Calculated properties

r²SCAN+rVV10 predicts that Na2PbUSe4 [No. 10] has a largest on-site spin moment (sphere-integrated) of 2.01 μ_B.
r2SCAN gives UIr3B2 [No. 191] a largest on-site spin moment (sphere-integrated) of 2.08 μ_B.
r2SCAN predicts that Be2Cm2GeO7 [No. 113] has a largest on-site spin moment (sphere-integrated) of 6.42 μ_B, an average spin splitting in the highest 1 eV of occupied states of 0.006 eV, an average spin splitting within 1 eV above the conduction band minimum of 0.004 eV and a ΔE (lowest non-altermagnetic order minus lowest altermagnetic order) of -0.1 meV per magnetic atom.
r2SCAN gives GdPS [Pnma] a largest on-site spin moment (sphere-integrated) of 6.99 μ_B and a ΔE (lowest non-altermagnetic order minus lowest altermagnetic order) of -3.1 meV per magnetic atom.
r²SCAN+U gives La2CoO5 [Pnma] a largest on-site spin moment (sphere-integrated) of 2.35 μ_B and a ΔE (lowest non-altermagnetic order minus lowest altermagnetic order) of -17 meV per magnetic atom.
r²SCAN+rVV10 gives Ba2MnInS5 [Cmc21] a largest on-site spin moment (sphere-integrated) of 3.46 μ_B and a ΔE (lowest non-altermagnetic order minus lowest altermagnetic order) of -75 meV per magnetic atom.
r²SCAN+U predicts that KNpO2(CO3) [P63/mmc] has a largest on-site spin moment (sphere-integrated) of 1.55 μ_B.
r²SCAN+U predicts that PuO(OH) [P21/m] has a largest on-site spin moment (sphere-integrated) of 4.40 μ_B.
r²SCAN+U+rVV10 gives Cs2InCrCl6 [Fm-3m] a largest on-site spin moment (sphere-integrated) of 2.91 μ_B.
r²SCAN+U+rVV10 predicts that NH4FePO4·H2O [No. 7] has a largest on-site spin moment (sphere-integrated) of 3.43 μ_B and a ΔE (lowest non-altermagnetic order minus lowest altermagnetic order) of -0.6 meV per magnetic atom.
r2SCAN predicts that Sr2ScCrAsO3 [No. 129] has a largest on-site spin moment (sphere-integrated) of 3.11 μ_B.
r²SCAN+U gives Mn6O11F [C2] a largest on-site spin moment (sphere-integrated) of 2.78 μ_B.
r2SCAN gives Ti6MoIn [No. 166] a largest on-site spin moment (sphere-integrated) of 1.27 μ_B.
r2SCAN predicts that NbMn4P2 [No. 136] has a largest on-site spin moment (sphere-integrated) of 2.11 μ_B, an average spin splitting in the highest 1 eV of occupied states of 0.071 eV, an average spin splitting within 1 eV above the conduction band minimum of 0.069 eV, a max. current spin polarization P_max of 47 % and a ΔE (lowest non-altermagnetic order minus lowest altermagnetic order) of 5.1 meV per magnetic atom.
r2SCAN gives Sr3Cu2Fe2O5S2 [I4/mmm] a largest on-site spin moment (sphere-integrated) of 3.58 μ_B.
r²SCAN+rVV10 predicts that AgVP2S6 [P2/c] has a largest on-site spin moment (sphere-integrated) of 1.63 μ_B.
r2SCAN gives Ti5WAl2 [No. 139] a largest on-site spin moment (sphere-integrated) of 1.09 μ_B.
r2SCAN predicts that MnNi2AuN [No. 123] has a largest on-site spin moment (sphere-integrated) of 3.28 μ_B.
r2SCAN gives MgRuF6 [No. 148] a largest on-site spin moment (sphere-integrated) of 1.19 μ_B.
r2SCAN predicts that LaCuO3 [No. 167] has a largest on-site spin moment (sphere-integrated) of 0.71 μ_B, an average spin splitting in the highest 1 eV of occupied states of 0.021 eV, an average spin splitting within 1 eV above the conduction band minimum of 0.011 eV and a ΔE (lowest non-altermagnetic order minus lowest altermagnetic order) of 79 meV per magnetic atom.
r2SCAN gives Y12Co5Ga [No. 71] a largest on-site spin moment (sphere-integrated) of 1.53 μ_B.
r2SCAN gives Sc8NiGa2 [No. 12] a largest on-site spin moment (sphere-integrated) of 0.48 μ_B.
r2SCAN gives TiFeP [Pnma] a largest on-site spin moment (sphere-integrated) of 2.05 μ_B, an average spin splitting in the highest 1 eV of occupied states of 0.076 eV, an average spin splitting within 1 eV above the conduction band minimum of 0.046 eV, a max. current spin polarization P_max of 6 % and a ΔE (lowest non-altermagnetic order minus lowest altermagnetic order) of 28 meV per magnetic atom.
r²SCAN+U gives CuMn2(PO4)3 [No. 2] a largest on-site spin moment (sphere-integrated) of 3.29 μ_B.
r2SCAN predicts that Fe2TaGa [Fm-3m] has a largest on-site spin moment (sphere-integrated) of 1.99 μ_B.
r2SCAN gives Sc2CrAl3 [No. 166] a largest on-site spin moment (sphere-integrated) of 3.18 μ_B.
As measured, Mn3Ge (Pm-3m) has an ordered moment of 0.87 μB (powder, for Mn, saturation magnetisation per Mn). r2SCAN gives L12 Mn3Ge [Pm-3m] a largest on-site spin moment (sphere-integrated) of 3.51 μ_B.
r2SCAN gives NbFeRhGa [No. 216] a largest on-site spin moment (sphere-integrated) of 2.21 μ_B.
r²SCAN+U+rVV10 predicts that CsTl2FeCl5 [No. 140] has a largest on-site spin moment (sphere-integrated) of 3.48 μ_B.
r2SCAN gives CaY5 [No. 123] a largest on-site spin moment (sphere-integrated) of 0.53 μ_B.
r²SCAN+U gives SrNiIrO6 [No. 149] a largest on-site spin moment (sphere-integrated) of 1.05 μ_B.
r2SCAN gives CoGe13Si17P [No. 1] a largest on-site spin moment (sphere-integrated) of 1.36 μ_B.